{"formula": "BeGeCTe", "sg": "I212121", "xc": "PET-MAD-S 1.6 (machine-learned potential)", "G_VRH [GPa]": 54.29, "modulus of elasticity (Hill average) [GPa]": 136.7, "polycrystalline Poisson's ratio ν (Hill average)": 0.259, "v_L (polycrystal) [km/s]": 5.519, "speed of sound (shear waves, polycrystal) [km/s]": 3.147, "elastic-constant Debye temperature T_D [K]": 406.9}
{"formula": "hafnium vanadium niobium nitride (HfVNb2N4)", "sg": "P2/m, no. 10", "xc": "SevenNet-0 (machine-learned potential)", "G_VRH [GPa]": 64.77, "modulus of elasticity (Hill average) [GPa]": 180.8}
{"formula": "HfTa2WC4", "sg": "R3m", "xc": "MACE-MPA-0 (machine-learned potential)", "G_VRH [GPa]": 197.8, "modulus of elasticity (Hill average) [GPa]": 501.4, "c11 [GPa]": 611.0, "c12 [GPa]": 218.2, "c13 [GPa]": 249.9, "c33 [GPa]": 578.9}
{"formula": "pyrite-type tin(IV) oxide", "experiment": "SnO2 (P42/mnm): Young's modulus 236 GPa (298 K), Poisson's ratio 0.29 (single crystal, Voigt-Reuss-Hill average of ultrasonic elastic constants); SnO2 (cassiterite (rutile structure), P42/mnm): shear modulus 101.8 GPa (298 K, isotropic average)", "xc": "PET-MAD-S 1.6+D3(BJ) (machine-learned potential)", "G_VRH [GPa]": 118.7, "modulus of elasticity (Hill average) [GPa]": 303.9, "c11 [GPa]": 375.1, "c12 [GPa]": 157.6, "c44 [GPa]": 125.9, "polycrystalline Poisson's ratio ν (Hill average)": 0.280}
{"formula": "FePI", "sg": "Pmn21, no. 31", "xc": "MACE-MPA-0 (machine-learned potential)", "remark": "doubtful: it relaxed to a cell whose proportions differ from the given one's by over 8%", "G_VRH [GPa]": 24.29, "modulus of elasticity (Hill average) [GPa]": 61.93, "polycrystalline Poisson's ratio ν (Hill average)": 0.275, "v_L (polycrystal) [km/s]": 3.590, "speed of sound (shear waves, polycrystal) [km/s]": 2.002, "elastic-constant Debye temperature T_D [K]": 246.5}
{"formula": "FePtCo intermetallic", "sg": "P3m1, no. 156", "xc": "EAM (force field)", "G_VRH [GPa]": 48.37, "modulus of elasticity (Hill average) [GPa]": 133.0, "c11 [GPa]": 282.4, "c12 [GPa]": 152.1, "c13 [GPa]": 114.2, "c33 [GPa]": 269.2}
{"formula": "nickel zinc gallium arsenide (Ni3Zn3GaAs)", "sg": "Amm2, no. 38", "xc": "PET-OMat-S (machine-learned potential)", "G_VRH [GPa]": 29.70, "modulus of elasticity (Hill average) [GPa]": 81.99, "polycrystalline Poisson's ratio ν (Hill average)": 0.381, "v_L (polycrystal) [km/s]": 4.360, "speed of sound (shear waves, polycrystal) [km/s]": 1.914, "elastic-constant Debye temperature T_D [K]": 272.0}
{"formula": "Bi2S3 (bismuth sulphide)", "sg": "R-3m, no. 166", "case": "constrained to the Bi2Se3 lattice", "experiment": "unstrained Bi2S3 (Pnma): Young's modulus 41.5 GPa", "xc": "PET-OMat-S+D3(BJ) (machine-learned potential)", "G_VRH [GPa]": 9.75, "modulus of elasticity (Hill average) [GPa]": 22.70, "c11 [GPa]": 61.67, "c12 [GPa]": 13.47, "c13 [GPa]": 3.93, "c33 [GPa]": 3.63}
{"formula": "manganese bismuth arsenide (Mn2BiAs)", "sg": "P-6m2, no. 187", "xc": "SevenNet-l3i5 (machine-learned potential)", "G_VRH [GPa]": 27.32, "modulus of elasticity (Hill average) [GPa]": 71.70, "c11 [GPa]": 89.81, "c12 [GPa]": 55.63, "c13 [GPa]": 48.77, "c33 [GPa]": 88.01}
{"formula": "Fe5Ni3Pt2 intermetallic", "sg": "R-3m, no. 166", "xc": "EAM (force field)", "G_VRH [GPa]": 62.09, "modulus of elasticity (Hill average) [GPa]": 168.1, "c11 [GPa]": 318.9, "c12 [GPa]": 144.9, "c13 [GPa]": 112.2, "c33 [GPa]": 346.8}
{"formula": "wurtzite boron monophosphide", "experiment": "BP (F-43m): shear modulus 136 GPa, Young's modulus 362 GPa (polycrystal, nanoindentation)", "xc": "DFT (LDA)", "G_VRH [GPa]": 168.3, "modulus of elasticity (Hill average) [GPa]": 382.4, "c11 [GPa]": 425.0, "c12 [GPa]": 65.75, "c13 [GPa]": 29.01}
{"formula": "Ga2AsBi", "sg": "P3m1", "xc": "DFT-PBEsol", "G_VRH [GPa]": 25.95, "modulus of elasticity (Hill average) [GPa]": 66.86, "c11 [GPa]": 87.77, "c12 [GPa]": 41.34, "c13 [GPa]": 25.56, "c33 [GPa]": 113.6}
{"formula": "beryllium cadmium oxide (Be3CdO4)", "sg": "I-42m, no. 121", "xc": "r2SCAN+rVV10", "G_VRH [GPa]": 83.44, "modulus of elasticity (Hill average) [GPa]": 217.6, "c11 [GPa]": 294.1, "c12 [GPa]": 142.1, "c13 [GPa]": 150.3}
{"formula": "Ir2Pt2GeSi3", "sg": "Pm, no. 6", "xc": "PET-OMat-S (machine-learned potential)", "G_VRH [GPa]": 75.42, "modulus of elasticity (Hill average) [GPa]": 198.7, "polycrystalline Poisson's ratio ν (Hill average)": 0.317, "v_L (polycrystal) [km/s]": 4.718, "speed of sound (shear waves, polycrystal) [km/s]": 2.442, "elastic-constant Debye temperature T_D [K]": 327.9}
{"formula": "B2Te5", "sg": "I4/m, no. 87", "xc": "DFT-PBE", "G_VRH [GPa]": 19.51, "modulus of elasticity (Hill average) [GPa]": 44.28, "c11 [GPa]": 47.02, "c12 [GPa]": -10.77, "c13 [GPa]": 8.72}
{"formula": "Al2S3", "sg": "P-3m1", "xc": "PBE+D3(BJ)", "G_VRH [GPa]": 26.28, "modulus of elasticity (Hill average) [GPa]": 66.43, "c11 [GPa]": 164.7, "c12 [GPa]": 48.32, "c13 [GPa]": 10.05}
{"formula": "magnesium cadmium mercury oxide (Mg2Cd3Hg3O8)", "sg": "Pm, no. 6", "xc": "SevenNet-l3i5 (machine-learned potential)", "G_VRH [GPa]": 17.71, "modulus of elasticity (Hill average) [GPa]": 49.81, "polycrystalline Poisson's ratio ν (Hill average)": 0.406, "v_L (polycrystal) [km/s]": 3.980, "speed of sound (shear waves, polycrystal) [km/s]": 1.580, "elastic-constant Debye temperature T_D [K]": 210.1}
{"formula": "bismuth iron gallium oxide (Bi2FeGaO6)", "sg": "R3, no. 146", "xc": "MACE-MPA-0 (machine-learned potential)", "G_VRH [GPa]": 43.68, "modulus of elasticity (Hill average) [GPa]": 114.0, "c11 [GPa]": 211.3, "c12 [GPa]": 108.8, "c13 [GPa]": 38.15, "c33 [GPa]": 134.1}
{"formula": "InAl2As3", "sg": "P3m1", "xc": "DFT-PBEsol", "G_VRH [GPa]": 34.37, "modulus of elasticity (Hill average) [GPa]": 87.87, "c11 [GPa]": 118.2, "c12 [GPa]": 42.97, "c13 [GPa]": 36.06}
{"formula": "indium scandium aluminum nitride (In2ScAlN4)", "sg": "R3m, no. 160", "xc": "PET-OMat-S (machine-learned potential)", "G_VRH [GPa]": 104.3, "modulus of elasticity (Hill average) [GPa]": 263.6, "c11 [GPa]": 344.9, "c12 [GPa]": 130.2, "c13 [GPa]": 83.66, "c33 [GPa]": 387.2}
{"formula": "PbSiGe2", "sg": "P-4m2, no. 115", "case": "constrained to the SnSiGe2 lattice", "xc": "PET-OMAD-S (machine-learned potential)", "G_VRH [GPa]": 23.25, "modulus of elasticity (Hill average) [GPa]": 62.51, "c11 [GPa]": 103.5, "c12 [GPa]": 47.11, "c13 [GPa]": 52.19, "c33 [GPa]": 91.87}
{"formula": "cubic perovskite calcium zirconium trioxide", "experiment": "CaZrO3 (Pnma): Young's modulus 180 GPa (ceramic)", "xc": "MACE-MPA-0+D3(BJ) (machine-learned potential)", "G_VRH [GPa]": 81.49, "modulus of elasticity (Hill average) [GPa]": 210.4, "c11 [GPa]": 346.1, "c12 [GPa]": 78.73, "c44 [GPa]": 57.83, "polycrystalline Poisson's ratio ν (Hill average)": 0.291}
{"formula": "MgTiO3 (magnesium titanium trioxide)", "sg": "Pm-3m, no. 221", "xc": "SCAN", "G_VRH [GPa]": 99.89, "modulus of elasticity (Hill average) [GPa]": 257.7, "c11 [GPa]": 386.0, "c12 [GPa]": 113.8, "c44 [GPa]": 81.07}
{"formula": "NbVN2", "sg": "P-62m", "xc": "PET-OMAD-S (machine-learned potential)", "G_VRH [GPa]": 202.3, "modulus of elasticity (Hill average) [GPa]": 497.0, "highest Γ-point phonon frequency of the simulation cell [cm^-1]": 692.2, "relative energy vs. P-6 ordering [meV atom⁻¹]": -4.487}